Calculated properties

* NiSi3P4 in I-42m, In substituting for Si (site 2 of 2), 1 in 12: PBEsol substitution energy 0.8 eV
* rock-salt SrTe (110), 11.7 Å thin film: PW91 (remark: doubtful: it includes the strain energy of another functional's geometry) E_surf 0.6 J m⁻²
* olivine LiFeAsO4: HSE06 (remark: not the ground state) maximum site-projected spin moment 3.705 μB
* W in Im-3m: WC density of states N(E) averaged over approximately EF ± 0.2 eV 0.452 states/eV per atom, average band velocity magnitude at EF 8.252 10⁵ m/s
* HgTe, (110) slab, around 12 Å in thickness: PBEsol electron affinity χ 4.4 eV
* SnCuO2 in P4mm, tetragonal, two-dimensional crystal, 1 layer thick: rVV10 (remark: doubtful) electron work function 5.3 eV
* CuAu-I GaAlAs2: LDA lattice parameter a 3.977 Å, c lattice constant 5.605 Å
* KGa3 in Fm-3m: PBEsol volume 21 Å³ per atom; vs lab value: KGa3 (I-4m2): volume = 24.30 Å³/atom (diffraction)
* InAlP2 in P3m1, trigonal, point defect Va_In^{0}, periodic cell with 36 atoms: PBEsol average nearest-neighbor outward relaxation at the defect site -0.345 Å, maximum atomic displacement in the host lattice 0.434 Å
* CaCdSn4Cu2O8 in I4mm, tetragonal: LDA (remark: doubtful: it includes the strain energy of another functional's geometry) formation enthalpy -1.5 eV per atom
* Cs2TiPCl in P-6m2, (11-20) surface, 6.4 Å film: r²SCAN (remark: doubtful: it includes the strain energy of another functional's geometry) E_surf 0.2 J m⁻²
* ilmenite-type LiNbO3: PW91 C44 21.37 GPa, Poisson's ratio from the Hill-averaged bulk and shear moduli 0.293, polycrystalline P-wave velocity 5.624 km/s, shear sound speed (polycrystalline) 3.043 km/s, elastic-constant Debye temperature TD 448.4 K; vs lab value: LiNbO3 (R3c): Poisson's ratio = 0.25, transverse speed of sound = 3600 m/s (single crystal, quasi-shear wave, about 5 deg from Z axis in Y-Z plane), Debye temperature = 571 K (from elastic constants, niobium-rich crystal); LiNbO3 (trigonal, R3c): longitudinal speed of sound = 6.672 km/s (single crystal, 298 K, Hill average of single-crystal constants, adiabatic, ultrasonic pulse)
* GaAl4As5 in Cm, neutral As vacancy (site 2 of 5), 30-atom cell, from the pure elements: PBE E_f 3.8 eV
* GeBiSbSe4 in R3m, rhombohedral, point defect Se_Sb^{0}, periodic cell with 28 atoms: rev-vdW-DF2 average nearest-neighbor outward relaxation at the defect site 0.063 Å, maximum atomic displacement in the host lattice 0.224 Å
* α-SnS (010) in Pnma, orthorhombic, 8.0 Å thin film: LDA E_surf 0.6 J m⁻²
* Sn3Ge3N8 in Pm, monoclinic, point defect Va_N^{0} (site 2 of 8), periodic cell with 28 atoms: PBEsol average nearest-neighbor outward relaxation at the defect site -0.097 Å, maximum atomic displacement in the host lattice 0.350 Å
* orthorhombic PtGe (100), 8.7 Å thin film: LDA density of states N(E) averaged over approximately EF ± 0.2 eV 0.442 states/eV per atom
* Zr4CuHg (101) in P4/mmm, tetragonal, 12.4 Å thin film: vdW-DF-cx electron work function 2.8 eV
* Al3PAs2 in C222, orthorhombic, point defect Al_As^{0} (site 1 of 3), periodic cell with 24 atoms: revPBE+D3 (remark: doubtful) total spin moment ms of the cell 0.445 μB, maximum site-projected spin moment 0.146 μB
* TaS2, point defect Cl_S in a sheet, substitution level 1/24: PBEsol (remark: doubtful) substitution energy -0.5 eV
* antifluorite Li2Se (111) in Fm-3m, cubic, 13.7 Å thin film: PBEsol E_surf 0.3 J m⁻²
* Co3Cl5Br in Cm, monoclinic: PBEsol (remark: doubtful: it includes the strain energy of another functional's geometry) formation enthalpy -0.5 eV per atom
* Sn3SSe5 in Cm, monoclinic, two-dimensional crystal, 1 layer thick: r2SCAN+D3(BJ) mean distance to the closest neighbouring atom 2.664 Å, thickness d from the bottommost to the topmost atom 3.198 Å, lattice parameter a 3.796 Å, cell parameter along the b axis 19.69 Å
* KHS (100) in P21/m, monoclinic, 8.4 Å thin film: PBEsol IP 4.4 eV
* fcc Au (110), 17.2 Å thin film: LDA mean distance to the closest neighbouring atom 2.812 Å, distance between the top and bottom atomic planes of the slab 15.56 Å, shortest interatomic contact 2.772 Å
* MoNi, (001) slab, ~11 Å thick ({001} of the parent tetragonal lattice): PBE lattice parameter a 3.140 Å, mean distance to the closest neighbouring atom 2.514 Å, thickness d from the bottommost to the topmost atom 9.223 Å
* RhNiAl2 in P4/mmm, tetragonal: PBEsol volume 12 Å³ per atom
* In2Ga2Se3Te in P3m1, neutral Te interstitial, 32-atom cell: PBE+D3(BJ) calculated gap between the highest occupied and lowest unoccupied levels 0.103 eV
* 2H graphite (C), two-dimensional crystal, 3L: rVV10 cleaving energy 0.5 J m⁻²
* NiCu3 (11-20) in R-3m, rhombohedral, 7.5 Å thin film: PBEsol density of states N(E) averaged over approximately EF ± 0.2 eV 0.624 states/eV per atom, spin polarization near EF -23.35 %, maximum site-projected spin moment 0.466 μB
* FeCoSi4 in R-3m: MACE-MPA-0 (machine-learned potential) volume 13 Å³ per atom
* Ti2TaNbMo2Si12 in C2, monoclinic: PBEsol density of states N(E) averaged over approximately EF ± 0.4 eV 0.329 states/eV per atom, TiNbMoSi6–TiTaMoSi6 mixing energy (P2 endmembers as reference) -0.091 meV atom⁻¹